Calculated properties

h-boron nitride by GW (G0W0 from LDA) → theoretical energy gap 4.95 eV; vs measured: band gap = 6.4 eV (hexagonal, approximate)
lanthanum niobate in P-4m2, tetragonal by DFT (PBE) → volume per atom 12.9 Å³ per atom; vs measured: LaNbO4 (C2/c): volume = 13.95 Å³/atom (diffraction)
Ba2TiSnO6 in P4/mmm, tetragonal, on the lattice of Sr2TiSnO6 by DFT (PBE) → electron effective mass 0.66 m_e
ScPbPBr2 in P-6m2, hexagonal, at 1.5 GPa by r2SCAN+rVV10 (remark: without LO-TO splitting) → highest phonon wavenumber at q = 0 (without LO–TO splitting) 415 cm^-1
CsCoFeF6 in C2/c, monoclinic by DFT (r2SCAN) → theoretical lowest unoccupied minus highest occupied band energy on the Brillouin-zone sampling grid (can exceed the band gap, 0 if smaller than 0.1 eV) 0.41 eV
Mn4InAlB4 in Cmmm, spins ferromagnetic by AM05 → net magnetization 0.00 μ_B/atom
B2Se3 in R-3c by rev-vdW-DF2 → theoretical energy gap 0.93 eV
KSrZrNbO6 in P4/nmm, tetragonal, +1.5% biaxial strain in the (001) plane by PET-MAD-S 1.6 (machine-learned potential) → elastic strain energy 7.012 meV per atom, average in-plane stress (tensile positive) 5.378 GPa
NaYAsBr in R3m, rhombohedral, at 6 GPa by DFT (LDA) → volume strain εV -12.28 %
Ga4Al4P3As5 in Pm, monoclinic, +1.6% uniaxial strain along [010] by PW91 → hole effective mass (harmonic mean over directions) 0.239 m_e
Li2SrTa2O7 in I4/mmm, tetragonal, -1.2% biaxial strain in the (001) plane by DFT (PBE) (remark: without LO-TO splitting) → highest phonon wavenumber at q = 0 (without LO–TO splitting) 753 cm^-1
vanadium(II) fluoride in P4_2/mnm, tetragonal, +1% biaxial strain in the (001) plane by HSE03 → theoretical energy gap 2.73 eV
Pb2SSe in R-3m, +3% shear strain between [1-100] and [0001] by MACE-MPA-0 (machine-learned potential) → elastic strain energy 2.742 meV per atom, shearing stress 1.027 GPa
molybdenum in Im-3m, cubic, at 5 GPa by TPSS → volume per atom 15.4 Å³ per atom; vs measured: Mo (Im-3m) at ambient pressure: volume = 15.58 Å³/atom (diffraction)
In2GaAlO6 in R3, rhombohedral by DFT (PBE) → volume per atom 11.0 Å³ per atom
CsRbTiCl6 in F-43m, cubic by SevenNet-0 (machine-learned potential) (remark: without LO-TO splitting) → highest phonon wavenumber at q = 0 (without LO–TO splitting) 304 cm^-1